Computed values

Compound	Space group	Case	Theory	Remark	Result	measured
(110)-oriented ordered Hg0.5Mg0.5S surface	P4/mmm, #123	5.3 Å thin film	DFT (PBEsol)	-	electronic density of states near the Fermi level (within about 0.2 eV) 0.189 states/eV per atom	-
AuBr	P42/ncm	Cd substituting for Au, under +1.2% of biaxial strain in the (001) plane, 12.5% Cd	PBE+D3	doubtful	net μ_spin per cell 0.112 μB; max. atomic spin moment m_s 0.057 μB	-
ZnSn3O4	Pmm2, #25	isolated sheet, number of layers: 2	HSE06@PBE	doubtful	E_vac − E_CBM 2.71 eV	-
ordered ZnS0.6Se0.2Te0.2	Imm2, #44	-	HSE06@PBE	-	calculated width of the largest electronic gap close to E_F 1.949 eV; calculated E_LUMO − E_HOMO 1.949 eV	-
(11-20)-oriented wurtzite carborundum surface	-	H-terminated 7.7 Å slab	DFT (r2SCAN)	-	γ (relative to bulk and molecular H2) 0.015 J/m2	-
sinoite (disilicon dinitride oxide)	-	(010) facet, 8.3 Å thin film	hybrid DFT (HSE06)	-	ionization potential 7.47 eV	-
NbAlMg4O8	I-4, #82	-	DFT (PBE)	-	a-axis lattice constant 7.210 angstrom; lattice constant c 6.943 angstrom	-
O1-cobalt(IV) oxide	-	isolated sheet, number of layers: 2	rev-vdW-DF2	-	work function φ 7.93 eV	-
plumbous bromide	Pnma, #62	isolated sheet, 1L	r²SCAN+rVV10	doubtful	harmonic mean of the directional hole effective masses 2.480 m_e	-
RuVTiC	P-3m1, #164	-	DFT (PBEsol)	-	electronic density of states near the Fermi level (within about 0.4 eV) 0.693 states/eV per atom	-
(0001)-oriented alpha-quartz silicon(IV) oxide surface	-	12.7 Å thin film	r²SCAN+D3(BJ)	doubtful: it includes the strain energy of another functional's geometry	surface energy σ 2.69 J/m2	SiO2 (quartz, P3121): mean surface energy = 0.78 J/m² (powder)
boron nitride	P-6m2, #187	isolated sheet, 1L	DFT (PBEsol)	-	calculated direct band gap 4.624 eV	BN (hexagonal (h-BN), P63/mmc): smallest direct gap = 6.45 eV (film, doped, 300 K, photocurrent excitation spectroscopy)
ordered In0.5Al0.5N	R3m, #160	neutral Al antisite on the In site, 28-atom host supercell, chemical potentials taken from the elemental phases	PET-OMat-S (machine-learned potential)	-	E_f -3.24 eV	-
(11-20)-oriented LaRbCl4 surface	R-3m, #166	7.6 Å thin film	PBE+D3(BJ)	-	ionization potential 6.59 eV	-
Zn2MgO3	Cm, #8	-	DFT (PBE)	-	mean nearest-neighbour (NN) distance of zinc for a coordination number of 4 2.008 angstrom	-
PbCdSnTe3	P3m1	(11-20) surface, 4.4 Å film	DFT (r2SCAN)	-	ionization potential 5.14 eV	-
(001)-oriented manganese ditelluride surface	Pa-3, #205	12.8 Å thin film	DFT-LDA	doubtful: it includes the strain energy of another functional's geometry	surface energy σ 0.66 J/m2	-
Ga4In2P3As3	Cm, #8	-	PBEsol0	doubtful: it includes the strain energy of another functional's geometry	alloy formation enthalpy from the P3m1 parent compounds In2PAs and Ga2PAs 7.147 meV/atom	-
Al2CuAg	P2/m, #10	-	DFT (PBE)	-	a-axis lattice constant 4.614 angstrom; lattice constant b 2.920 angstrom; lattice constant c 4.898 angstrom	-
(11-20)-oriented ordered Mg0.25Cd0.75Se0.5Te0.5 surface	P3m1, #156	6.8 Å thin film	DFT (PBE)	-	surface energy σ 0.23 J/m2	-
(11-20)-oriented B2NP surface	R3m, #160	7.3 Å thin film	hybrid DFT (HSE06)	-	calculated VBM–CBM gap 1.08 eV	-
(010)-oriented TiSiN2O surface	Cc, #9	5.8 Å thin film	TPSS	doubtful: it includes the strain energy of another functional's geometry	surface energy σ 1.53 J/m2	-
corundum (aluminum(III) oxide)	-	(0001) facet, 6.5 Å thin film	HSE06@PBE	-	calculated VBM–CBM gap 6.85 eV	bulk Al2O3 (sapphire, R-3c): band gap = 8.86 eV (perpendicular orientation)
ordered Mg0.5Cd0.5I2	C2/m, #12	isolated sheet, number of layers: 4	r²SCAN+D4	-	E_vac − E_CBM 3.85 eV	-